Calculated properties

We ran DFT-LDA on WAs2O7 in P21/c (+2.4% biaxial strain in the (010) plane) and found that its unit cell dimension a is 7.316 Å, its b-axis lattice constant is 7.165 Å, its c lattice constant is 10.67 Å, its crystal density is 5.333 g/cm3, its average nearest-neighbour interatomic distance is 1.742 Å and its shortest As–neighbor distance in the first coordination shell is 1.706 Å.
When Ni₂CuPb in P3m1 is calculated with r²SCAN, the DOS near E_F (about ±0.4 eV) is 0.576 states/eV per atom.
When cesium sodium indium chloride (Cs₂NaInCl₆) in Fm3̄m is calculated with PBE0@PBE, the calculated smallest direct gap is 5.083 eV. As measured, Cs2NaInCl6 (Fm-3m) has an optical gap of 4.9 eV (powder, UV-vis absorption).
We ran GGA-PBE on MgZnO₂ in P4̄m2 (-0.8% biaxial strain in the (110) plane) and found that its harmonic mean of the directional hole effective masses is 0.808 m_0, its strain-induced change in total energy is 0.598 meV atom⁻¹ and its mean in-plane stress (negative in compression) is -0.897 GPa.
We ran GGA-PBE on Mn6Pt5Co in Pmmm (remark: doubtful) and found that its formation energy per atom is -0.3 eV per atom.
We ran revTPSS on Y₂In₃AlN₆ in Cm and found that its calculated smallest direct gap is 0.480 eV.
We ran PBE+U on Ba₂ScCoO₅ in Imma and found that its net magnetization is 0.0 μB per atom.
We ran PBE+U on La₂FeAlO₆ in P4/mmm (at 20 GPa) (remark: doubtful) and found that its largest atomic spin magnetic moment is 4.029 Bohr magnetons.
We ran GGA-PBEsol on Sc2TlBi3 in P-6m2 and found that its DOS near E_F (about ±0.2 eV) is 0.644 states/eV per atom.
We ran GGA-PBEsol on ZrSiC₂ in P3m1 and found that its minimum optical phonon frequency ω_min at the Γ point (imaginary modes negative) is 20.12 cm^-1.
When CaZrO₂I₂ in P4mm (at 1 GPa) is calculated with HSE06@PBE, the calculated smallest direct gap is 3.626 eV.
When tetragonal cesium superoxide (+1% biaxial strain in the (001) plane) is calculated with DFT-LDA, the minimum optical phonon frequency ω_min at the Γ point (imaginary modes negative) is 142.5 cm^-1.